First-principles data

* ordered GaAl0.5In0.5S3 (Cm): B3LYP computed band gap 2.29 eV
* Ga2NP (P3m1), -1.5% biaxial strain in the (0001) plane: DFT-r2SCAN computed band gap 0.00 eV
* HfSiO4 (Cmmm): DFT (LDA) computed band gap 1.81 eV [measured: HfSiO4 (amorphous): band gap = 6.0 eV]
* Ti2CaPbO6 (P4/mmm), at 3 gigapascals: DFT-PBEsol computed band gap 1.95 eV
* ordered PbS0.5Se0.5 (P4/mmm): rSCAN computed band gap 0.53 eV [measured: PbS0.5Se0.5 (alloy, Fm-3m): band gap = 0.33 eV (300 K)]
* ordered Mg0.5Zn0.5O (Cm), Cm-type order, 56% pairs of dissimilar atoms: DFT-HSE06 computed band gap 3.69 eV [measured: Mg0.5Zn0.5O (alloy): band gap = 4.5 eV (film)]
* GeSi2 (P-3m1): DFT-PBEsol computed band gap 0.29 eV
* Ga2Nb (P6222): DFT-PBE computed band gap 0.00 eV
* HfGeO4 (P-4m2), at 20 GPa: HSE06@PBE computed band gap 2.95 eV
* TiCsBr3 (P63/mmc), biaxial ε∥ = +3%, (0001) plane: DFT-PBEsol computed band gap 0.00 eV
* ordered Zr0.5Ti0.5O2 (Cmmm), strained +1.5% in shear between [100] and [001]: DFT-HSE06 computed band gap 3.60 eV [measured: unstrained Zr0.5Ti0.5O2 (alloy, Pbcn): band gap = 3.65 eV (diffuse reflectance at room temperature)]
* GeBi2Sb2Se7 (P3m1), biaxial ε∥ = +0.5%, (0001) plane: HSE06@PBE (remark: doubtful: the step to a band edge, which was taken from another method's bands, may not hold here) computed band gap 0.30 eV
* ordered InP0.25As0.75 (R3m): DFT-r2SCAN computed band gap 0.26 eV
* cubic SrHfO3 (Pm-3m): GW (G0W0 from LDA) computed band gap 5.79 eV [measured: band gap = 6.1 eV (cubic perovskite)]
* Mg2GeSiO6 (Cc): PBE+D3(BJ) computed band gap 3.58 eV
* WIn6O12 (R-3), uniaxially strained by -0.5% along [1-100]: HSE06@PBE computed band gap 3.59 eV
* Ba2GaVO6 (Pmm2): vdW-DF-cx computed band gap 0.95 eV
* SnBaS2 (P21/c): DFT (LDA) computed band gap 1.59 eV [measured: band gap = 2.4 eV (monoclinic)]
* ordered Sr0.5Ba0.5TiO3 (P4/mmm), biaxial ε∥ = +2%, (001) plane: PBE0 computed band gap 3.93 eV [measured: Sr0.5Ba0.5TiO3 (alloy, Pm-3m): band gap = 3.46 eV (film, optical absorption edge)]
* MgSb2TiS6 (R3): vdW-DF-cx computed band gap 0.73 eV
* ZnGeN2 (P21/c): GLLB-SC computed band gap 2.86 eV [measured: ZnGeN2 (orthorhombic, Pna21): band gap = 3.3 eV (direct)]
* ZrSrO3 (Amm2), at 1.5 gigapascals: HSE03 computed band gap 4.80 eV
* ordered Zr0.5Ti0.5SnO4 (I-4): DFT-PBE computed band gap 2.29 eV
* Al2Nb (I4/mmm), at 3 gigapascals: DFT-PBE computed band gap 0.00 eV
* BC8 C, biaxial ε∥ = +2.4%, (110) plane: GW (G0W0 from PBE) computed band gap 3.72 eV [measured: unstrained C (phase not stated): band gap = 5.47 eV (indirect)]
* Fe2CdSiO6 (P-3m1): DFT-PBEsol computed band gap 0.00 eV
* GeSiN2O (Cm), under biaxial strain of -2.25% in the (001) plane, other dimensions fixed: HSE06@PBE computed band gap 5.25 eV
* ordered WTiSe0.5S0.5Te3 (Pm), under biaxial strain of +1.5% in the (001) plane, other dimensions fixed: DFT-PBEsol computed band gap 0.00 eV
* TaWSe2Te2 (P-6m2), +1.6% strain along the [1-100] axis, no transverse cell relaxation: rev-vdW-DF2 computed band gap 0.00 eV
* ScB3N4 (Imm2), at 3 gigapascals: DFT-HSE06 computed band gap 2.91 eV
* perovskite SnBaO3: HSE06@PBE computed band gap 2.07 eV [measured: band gap = 3.0 eV]
* In6Te7 (P21/m), at 2 gigapascals: PBEsol0 computed band gap 0.00 eV